When Ti₈O₁₅ in P1̄, #2 is calculated with DFT (LDA) (remark: doubtful: it includes the strain energy of another functional's geometry), the enthalpy of formation is -3.48 eV per atom. Experiment gives it a formation enthalpy of -7105 kJ/mol (298 K).
We ran DFT-r2SCAN on the (010) surface of Mg5Rh6Bi in Cmmm (13.2 Å film) and found that its average nearest-neighbor distance is 2.670 Å, its slab thickness between the outermost nuclei is 11.41 Å and its smallest interatomic separation is 2.620 Å.
When a Cd(Cu) center in La₃CuGeS₇ in P6₃, #173 (substitution level 1/4) is calculated with DFT-r2SCAN, the calculated largest spacing between adjacent energy levels near the Fermi level is 2.131 eV and the calculated occupied-unoccupied gap is 0.000 eV. Measurements on undoped La3CuGeS7 (P63) find a band gap of 2.57 eV.
When the (001) surface of wolframite InTaO4 in P2/c (5.2 Å film) is calculated with HSEsol, the calculated direct gap Eg,dir is 4.405 eV.
We ran BEEF-vdW on the (10-10) surface of Nb2CuZn3 in P63/mmc (8.7 Å film) and found that its average DOS within approximately ±0.2 eV of the Fermi level is 0.627 states/eV per atom.
When a Cu(Zn) center in MnZnSnSe₄ in Imma, #74 (substitution level 1/4) is calculated with HSE12s, the total spin magnetic moment of the cell is 18.52 Bohr magnetons and the maximum site-projected spin moment is 4.579 Bohr magnetons.
We ran DFT-r2SCAN on ZnIn5Ga4 in C2/m and found that its enthalpy of formation is 0.09 eV per atom.
We ran DFT-PBEsol on a neutral Hf(Pt) center (site 3 of 4) in Hf₂Pt₉Bi in P4/mmm, #123 (supercell of 24 atoms) and found that its average DOS within approximately ±0.4 eV of the Fermi level is 0.488 states/eV per atom.
When HfV₂MoO₆ in R3, #146 is calculated with SCAN+rVV10, the net magnetization is 0.33 Bohr magnetons per atom.
When FrNaLiP in Pmn2₁, #31 is calculated with PET-MAD-S 1.6 (machine-learned potential), the mean atomic volume is 29.0 A^3/atom.
We ran DFT-r2SCAN on FrAg2CuTeS in Cm and found that its mass density is 5.253 g/cm3, its average nearest-neighbor distance is 2.543 Å, its average distance between Te and its 3 nearest neighbours is 2.589 Å and its average distance between S and its 3 nearest neighbours is 2.336 Å.
When a (100) slab of ScAu₈Ag₂ in C2/m, #12 (21.4 Å slab) is calculated with DFT-PBEsol, the average DOS within approximately ±0.2 eV of the Fermi level is 0.284 states/eV per atom.